First-principles data

According to HSEsol, ScGaO3 (R3c) has a calculated lowest direct band-gap energy E_dir of 5.213 eV.

At the optB88-vdW level, wurtzite SiGe (P63mc) shows a calculated lowest direct band-gap energy E_dir of 0.481 eV.

In the lab, unstrained SiC (3C, F-43m) shows a smallest direct gap of 6.0 eV (298 K). According to DFT-PBEsol, 3C-SiC (F-43m) (-3% biaxial strain in the (111) plane) has a calculated lowest direct band-gap energy E_dir of 4.229 eV.

According to DFT-HSE06, aluminium chloride (AlCl3) (C2/m) (+1% biaxial strain in the (001) plane) has a calculated lowest direct band-gap energy E_dir of 6.667 eV.

At the GW (G0W0@PBE) level, ScBN2 (R3m) (on the lattice of GaBN2) shows a calculated lowest direct band-gap energy E_dir of 3.812 eV.

Experiment gives GaAl2N3 (alloy, P63mc) a band gap of 4.87 eV (film, optical transmittance and reflectance). According to GLLB-SC, GaAl2N3 (I-4m2) has a calculated lowest direct band-gap energy E_dir of 5.085 eV.

According to PW91, Sc5In2N7 (C2/m) has a calculated lowest direct band-gap energy E_dir of 0.910 eV.

According to PBE0@PBE, ordered Hf0.5Zr0.5O2 (R-3m) has a calculated lowest direct band-gap energy E_dir of 6.298 eV.

According to DFT-PBEsol, Cu2GaAlO4 (Pnnm) has a calculated lowest direct band-gap energy E_dir of 1.502 eV.

At the HSE06@PBE level, Pt3HgO6 (Cmmm) shows a calculated lowest direct band-gap energy E_dir of 1.047 eV.

According to DFT-r2SCAN, Sc2In3AlN6 (Pm) (+2% uniaxial strain along [100]) has a calculated lowest direct band-gap energy E_dir of 2.106 eV.

In the lab, GaN (P63mc) shows a band gap of 3.44 eV (direct). According to DFT-PBEsol, wurtzite GaN (P63mc) has a calculated lowest direct band-gap energy E_dir of 1.907 eV.

According to HSE06@PBE, RbHg2BO3F2 (R32) has a calculated lowest direct band-gap energy E_dir of 3.238 eV.

According to DFT-r2SCAN, a two-dimensional (2D) nanosheet of ordered InTe0.5Se0.5 (+1% biaxial strain in its plane) has a calculated lowest direct band-gap energy E_dir of 1.663 eV.

At the HSE06@PBE level, Cs4As3Cl3 (Cm) shows a calculated lowest direct band-gap energy E_dir of 1.026 eV.

In the lab, unstrained BaTiO3 (P4mm) shows a smallest direct gap of 3.05 eV (298 K, optical absorption). According to PBE0, BaTiO3 (Amm2) (-2.4% biaxial strain in the (001) plane) has a calculated lowest direct band-gap energy E_dir of 4.523 eV.

According to AM05, LuScN2 (C2/m) (remark: doubtful: the gap is so narrow that the bands may be crossed or inverted) has a calculated lowest direct band-gap energy E_dir of 0.745 eV.

At the DFT-PBE level, HgPtF6 (R-3m) shows a calculated lowest direct band-gap energy E_dir of 1.650 eV.

At the HSE06@PBE level, Pb2AlNbO6 (P4/mmm) shows a calculated lowest direct band-gap energy E_dir of 2.465 eV.

At the HSE06@PBE level, KNaO (F-43m) (at 5 GPa) shows a calculated lowest direct band-gap energy E_dir of 3.901 eV.

At the HSE06@PBE level, a sheet of SnS2 (+1.5% biaxial strain in its plane) shows a calculated lowest direct band-gap energy E_dir of 2.697 eV.

At the GW (G0W0@PBE) level, LiYPCl (R3m) shows a calculated lowest direct band-gap energy E_dir of 3.294 eV.

According to PBE0, ordered Sc0.5In0.25Ga0.25N (P21/m) (-2.4% biaxial strain in the (001) plane) has a calculated lowest direct band-gap energy E_dir of 3.204 eV.

Measurements on Mg0.25Zn0.75O (alloy, P63mc) find a band gap of 3.83 eV (film, optical absorption). According to RPBE, ordered Mg0.25Zn0.75O (P3m1) (-1.2% biaxial strain in the (0001) plane) has a calculated lowest direct band-gap energy E_dir of 1.446 eV.

At the SCAN level, a two-dimensional (2D) nanosheet of ordered W0.5Mo0.5Se2 (+0.75% uniaxial strain in its plane, at right angles to a shortest lattice vector) shows a calculated lowest direct band-gap energy E_dir of 1.528 eV.

According to DFT-PBEsol, ordered Ge0.5Si0.5O2 (I-4m2) (on the lattice of SnSiO4) has a calculated lowest direct band-gap energy E_dir of 2.108 eV.

According to mBJ, Pb2SnTiO6 (P4mm) has a calculated lowest direct band-gap energy E_dir of 2.682 eV.

At the DFT-PBEsol level, ScAlIn2O6 (R3) (+2.4% biaxial strain in the (10-10) plane, other dimensions held) shows a calculated lowest direct band-gap energy E_dir of 2.311 eV.

At the DFT-PBE level, CdMgZn2Se4 (P-42m) shows a calculated lowest direct band-gap energy E_dir of 1.230 eV.

Experimentally, unstrained InSe (rhombohedral, R3m) has a smallest direct gap of 1.35 eV. According to optB88-vdW, 3R-indium monoselenide (+3% uniaxial strain along [0001], other dimensions held) has a calculated lowest direct band-gap energy E_dir of 0.261 eV.

According to r2SCAN+D3(BJ), tungsten triselenide (WSe3) (P-421m) has a calculated lowest direct band-gap energy E_dir of 0.861 eV.

In the lab, unstrained SnPSe3 (P21/c) shows a band gap of 1.73 eV (single crystal). At the DFT-PBE level, SnPSe3 (P21/c) (-3% uniaxial strain along [100]) shows a calculated lowest direct band-gap energy E_dir of 1.328 eV.